1. RbNCO in R3m: DFT-HSE06 V/N 23.4 Å³/atom
2. CuIr3 in Cmmm: PET-OMat-S (machine-learned potential) V/N 14.1 Å³/atom
3. CsAu2RhCl6 in R-3: DFT-PBEsol V/N 29.2 Å³/atom
4. EuCo2Ge2 in I4/mmm: PBEsol+U V/N 16.5 Å³/atom
5. RhPtCu2Te8 in C2/m: PET-OMat-S (machine-learned potential) V/N 25.5 Å³/atom
6. Hf2Sn2SeS in P4mm: DFT-PBEsol V/N 20.4 Å³/atom
7. NaY2AgSe4 in P2/m, under 3 GPa: PET-OMAD-S+D3(BJ) (machine-learned potential) V/N 21.7 Å³/atom
8. In7NP6 in R3m: GFN1-xTB (tight binding) V/N 25.3 Å³/atom
9. Cu3Ir4Ge2 in P-3m1: r2SCAN+SOC V/N 13.3 Å³/atom
10. Cd4Se3Te in Cm: HISS V/N 30.0 Å³/atom
11. YZrIr2Al in I-4m2, -1.2% [001] uniaxial strain: DFT-r2SCAN V/N 19.8 Å³/atom
12. Ba2Cu2In in Immm: DFT-r2SCAN V/N 28.2 Å³/atom
13. CsKLi2O2 in Cm: DFT-r2SCAN V/N 18.0 Å³/atom
14. K2AgAuH6 in I4/mmm: DFT-PBEsol V/N 13.5 Å³/atom
15. Rh2CuAl3 in P4/mmm: DFT-PBEsol V/N 13.1 Å³/atom
16. Hf3Pt2 in C2/m: DFT-HSE06 (remark: doubtful: this method may have relaxed the cell to another structure than the given one) V/N 21.2 Å³/atom
17. AgCuAl4 in P4/mmm: r2SCAN+D3(BJ) V/N 16.8 Å³/atom
18. SnSiO4 in Cmmm, -1% [001] uniaxial strain: DFT-PBEsol V/N 9.9 Å³/atom
19. Cd4Hg2S4TeSe in P1, +1.5% isotropic strain within the (001) plane: DFT-PBEsol V/N 27.3 Å³/atom
20. Sr2NF in R-3m: DFT-PBEsol V/N 18.4 Å³/atom
21. half-Heusler ZrPtSn: PET-OMat-S (machine-learned potential) V/N 21.9 Å³/atom
22. tantalum digermanide (TaGe2) in P6_222, under 20 GPa: TM V/N 14.3 Å³/atom; vs measured: TaGe2 (P6222) at ambient pressure: volume 15.79 Å³/atom (diffraction)
23. ScCuNiSn in F-43m: WC V/N 15.2 Å³/atom
24. L12 Pt3Mg: DFT-r2SCAN V/N 15.2 Å³/atom; vs measured: Pt3Mg (P4/mmm): volume 14.00 Å³/atom (diffraction)
25. PbBi2S4 in R-3m: rVV10 V/N 27.0 Å³/atom; vs measured: PbBi2S4 (Pnma): volume 24.86 Å³/atom (diffraction)
26. Sr3YSi4 in Cm: DFT (LDA) V/N 24.4 Å³/atom
27. GeSiC in Imm2: DFT-PBEsol V/N 14.1 Å³/atom
28. 4H-SiC in P63mc, -1.2% biaxial strain in the (0001) plane: DFT-r2SCAN V/N 10.1 Å³/atom; vs measured: unstrained SiC (R3m): volume 10.35 Å³/atom (diffraction)
29. TiCoIrAl in Pmmm: DFT-PBEsol V/N 13.2 Å³/atom
30. VMnZn in I4mm: DFT-r2SCAN V/N 12.4 Å³/atom
31. YLiSTe in R-3m: vdW-DF2 V/N 26.9 Å³/atom
32. CaHg2Zn2Se5 in I-4m2: DFT-PBEsol V/N 27.1 Å³/atom